Simulation summary

DFT (r2SCAN) gives CdPo (F-43m) an atomic volume of 38.5 A^3/atom. Measurements on it find a volume of 37.01 Å³/atom (diffraction).